[r2SCAN+D3(BJ)] C2H4As4 (Cc): atomic volume = 15.7 A^3/atom
[PET-OMat-S (machine-learned potential)] KSbTe2 (R3m), on the lattice of RbSbTe2: elastic tensor component C44 = 9.03 GPa, Poisson's ratio (Voigt–Reuss–Hill average) = 0.271, speed of sound (longitudinal, polycrystalline) = 2.774 km s⁻¹, transverse acoustic velocity vT in polycrystalline form = 1.554 km s⁻¹, Debye temperature ΘD from the average sound velocity = 152.4 K
[PBEsol] FeSbP (Pmn2_1), fixed RuSbP cell: D(E) averaged from about 0.2 eV below to about 0.2 eV above EF = 0.509 states/eV per atom, polycrystalline shear modulus in the Voigt-Reuss-Hill approximation = 78.48 GPa, isotropic Young's modulus in the Voigt–Reuss–Hill (VRH) scheme = 179.6 GPa, Poisson's ratio (Voigt–Reuss–Hill average) = 0.144, speed of sound (longitudinal, polycrystalline) = 5.353 km s⁻¹, transverse acoustic velocity vT in polycrystalline form = 3.452 km s⁻¹
[v2-sregTM] chalcopyrite CuBS2, [110]–[001] shear strain: +1.12%: calculated electronic band gap = 1.76 eV; vs expt.: CuBS2 (I-42d): optical gap = 3.61 eV (at an unstated temperature, by diffuse reflectance, on a powder)